At the r2SCAN+D3(BJ)-ATM level, Hg3SeTe2 (I-4m2, No. 119) shows a computed VBM–CBM gap of 0.00 eV. According to HSE, LaMg2Cu2 (I4/mmm, No. 139) has a volume per atom of 21.7 A^3/atom. According to r²SCAN, delta′-Ti2N (under biaxial strain of -1% in the (001) plane) (remark: without LO-TO splitting) has an ω_max(Γ) of 648 1/cm. According to HSE, NbAg4 (I4/m, No. 87) has a lowest zone-centre optic mode frequency (negative when imaginary) of 112.0 1/cm. Experimentally, unstrained SrO2 (I4/mmm) has a volume of 13.76 Å³/atom (diffraction). At the r²SCAN level, SrO2 (C2/c) (-0.75% biaxial strain in the (001) plane) shows a volume per atom of 15.0 A^3/atom. At the GGA-PBEsol level, Sr2PdIn3 (Cm, No. 8) shows an electron-phonon resistivity at 300 K of 30.6 micro-ohm cm. According to N12, IrIn2 (I4/mcm, No. 140) has a formation enthalpy of -0.19 eV atom⁻¹. At the DD-r2SCANH level, Cu6TaVTe8 (P-4m2, No. 115) shows a computed VBM–CBM gap of 1.44 eV. According to GGA-PBEsol, GaAlB2N4 (R3m, No. 160) (at 3 gigapascals) has a computed VBM–CBM gap of 2.55 eV. According to PET-OMat-S (machine-learned potential), Ga4Al2N5Sb (P3m1, No. 156) has a lowest zone-centre optic mode frequency (negative when imaginary) of -50.32 1/cm. At the RPA@r2SCAN level, Ni2Pt2Al (C2/m, No. 12) shows an energy of mixing ΔE_mix (reference states: Ni4Al and Pt4Al, both in space group I4/m) of -110.3 meV/atom. At the GGA-PBEsol level, Pt3Cd (P4/mmm, No. 123) (remark: without LO-TO splitting) shows an ω_max(Γ) of 181 1/cm.